According to GGA-PBEsol, C11b niobium disilicide has a mean atomic volume of 14 A^3/atom. Experimentally, NbSi2 (P6222) has a volume of 14.60 Å³/atom (diffraction).

At the SevenNet-0 (machine-learned potential) level, B20 cobalt monosilicide [P2_13, #198] shows a mean atomic volume of 11 A^3/atom.

At the SCAN level, O6SSeSr2 [Pm, #6] (remark: doubtful) shows a hole effective mass mh* harmonically averaged over directions of 2.997 m_e.

At the MACE-MPA-0 (machine-learned potential) level, CuPt-ordered AsGa2P (remark: without LO-TO splitting) shows a highest phonon wavenumber at q = 0 (without LO–TO splitting) of 335 1/cm.

According to MACE-MPA-0 (machine-learned potential), Pb2SSe [R-3m, #166] (strained +4.5% in shear between [1-100] and [0001]) (remark: without LO-TO splitting) has a highest phonon wavenumber at q = 0 (without LO–TO splitting) of 189 1/cm.

According to r²SCAN, D023 ZrAl3 [I4/mmm] has a mean atomic volume of 17 A^3/atom. In experiments on it, the volume is 17.34 Å³/atom (diffraction).

At the PET-OMAD-S (machine-learned potential) level, Ga2InN6Y3 [P3m1, #156] shows a Hill shear modulus of 37.64 GPa, a Young's modulus (Voigt–Reuss–Hill average) of 102.7 GPa, a C11 of 174.6 GPa, a C12 of 97.66 GPa, a C13 of 103.7 GPa and a C33 of 182.3 GPa.

At the PW91 level, MgO [Fm-3m] (+0.75% uniaxial strain along [110]) shows a hole effective mass mh* harmonically averaged over directions of 0.857 m_e, an energy difference ΔE with respect to the unstrained lattice of 0.518 meV/atom and a uniaxial stress (+ tensile, − compressive) of 2.195 GPa.

According to PBE+D3(BJ), S4SnV [C2/m, #12] (+1.6% axial strain in the [001] direction) has an average DOS within approximately ±0.2 eV of the Fermi level of 0.452 states/eV per atom, a spin polarization near EF of 52.41 %, a maximum atom-resolved spin moment of 0.740 μB, an energy difference ΔE with respect to the unstrained lattice of 1.762 meV/atom and a uniaxial stress (+ tensile, − compressive) of 1.901 GPa.

At the PET-OMAD-S (machine-learned potential) level, VWTaC3 [P3m1] shows a mean atomic volume of 10 A^3/atom.

According to PBE+D3(BJ), Cd2Cl3P3Ti2 [C2/m, #12] has a formation energy from the elements of -0.7 eV atom⁻¹.

At the GGA-PBEsol level, SnHf2SiO8 [Cmm2] shows a formation energy from the elements of -2.8 eV atom⁻¹.

At the SevenNet-0 (machine-learned potential) level, AsHf2PRu2 [P-6, #174] (+2% equibiaxial strain in (0001)) shows an energy difference ΔE with respect to the unstrained lattice of 5.632 meV/atom and a mean biaxial stress (tension positive) of 2.918 GPa.

According to PET-OMat-S (machine-learned potential), CdZnSSe [P3m1] has a frequency of the lowest Γ-point optical mode (negative values denote imaginary frequencies) of 48.17 1/cm.

According to GGA-PBE, GeO5W [I4mm, #107] (8 GPa) has a cell length a of 5.064 angstrom, a unit cell dimension c of 8.522 angstrom, a density of 5.114 g cm⁻³ and a mean NN distance of 1.789 angstrom.

According to GGA-PBE, GeO4Si [I-4, #82] (+2.4% equibiaxial strain in (110)) has a theoretical electronic band gap of 5.1 eV.